DFT results

NdMg2 (#227) | DFT (PBE) | formation energy: -0.10 eV/atom
rhombohedral yttrium oxychloride | r2SCAN+rVV10 | volume: 19.2 Å³/atom; vs expt.: YOCl (P4/nmm): volume = 16.75 Å³/atom (diffraction)
CuMn2InTe4 (#121) | r2SCAN linear response, mean field | mean-field Néel temperature by linear response: 221 K
LiOH·3H2O (Cc) | r2SCAN+D4 | density: 1.33 g/cm³ | energy above competing phases: 18 meV/atom
molybdenum trifluoride (MoF3) (#167) | hybrid DFT (HSE06) | net magnetic moment: 0.00 μB/atom
Cr3Co3GeAs2 (#189) | DFT (PBE) | density: 7.88 g/cm³ | energy above competing phases: 14 meV/atom | cohesive energy: 4.28 eV/atom
PbSnTe2 (#166) | rev-vdW-DF2 | net magnetic moment: 0.00 μB/atom
TlAg3S2 (R-3m) | hybrid DFT (HSE06) | formation energy: -0.17 eV/atom; vs expt.: TlAg3S2 (phase not stated): formation enthalpy = -118 kJ/mol (298 K, EMF)